First-principles data

Na4PuO5 (I4/m) was studied in r²SCAN, where its cell volume per atom equals 13 Å³ per atom. NdGa2Al2 (I4/mmm) was studied in r²SCAN, where its cell volume per atom equals 20 Å³ per atom. Lu3Au3Sb4 (I-43d) was studied in r²SCAN, where its cell volume per atom equals 23 Å³ per atom. layered antiperovskite Li7O2Br3 (I4/mmm) was studied in r²SCAN, where its cell volume per atom equals 14 Å³ per atom. Experiment gives it a volume of 14.66 Å³/atom (diffraction). rubidium fluoroborate (F-43m) was studied in PBE, where its cell volume per atom equals 36 Å³ per atom. Experiment gives RbBF4 (Pnma) a volume of 15.61 Å³/atom (diffraction). ZnMoN2 (P6_3mc) was studied in r²SCAN, where its cell volume per atom equals 10 Å³ per atom. Within r²SCAN, K6Tl2Pb7 (P1) is found to have a cell volume per atom of 44 Å³ per atom. Within r2SCAN+rVV10, CuFeCl4 (P-42c) is found to have a cell volume per atom of 23 Å³ per atom. La8Sb3I8 (P-3m1) was studied in r²SCAN, where its cell volume per atom equals 42 Å³ per atom. Within r²SCAN, Rb2BiBS4 (P2_1/m) is found to have a cell volume per atom of 29 Å³ per atom. Within HSE06, Li2SrGeS4 (I-42m) is found to have a cell volume per atom of 21 Å³ per atom. As measured, it has a volume of 20.73 Å³/atom (293 K, diffraction). Within r2SCAN+D4, β-tetrabromogermane is found to have a cell volume per atom of 35 Å³ per atom. As measured, GeBr4 (P21/c) has a volume of 34.68 Å³/atom (93 K, diffraction). Si2H3ClF4 (R3m) was studied in optB86b-vdW, where its cell volume per atom equals 19 Å³ per atom. Cs2NiGeBr6 (R3m) was studied in r²SCAN, where its cell volume per atom equals 33 Å³ per atom. lanthanum yttriate (P3m1) was studied in HSE06, where its cell volume per atom equals 15 Å³ per atom. Hf3Zr2N6 (C2/m) was studied in r²SCAN, where its cell volume per atom equals 13 Å³ per atom.